We ran r²SCAN+D4 on Ge4Se3S (P-1) and found that its theoretical bandgap is 1.15 eV. Experimentally, GeS0.25Se0.75 (alloy, Pnma) has a band gap of 1.27 eV (nanostructure, diffuse reflectance).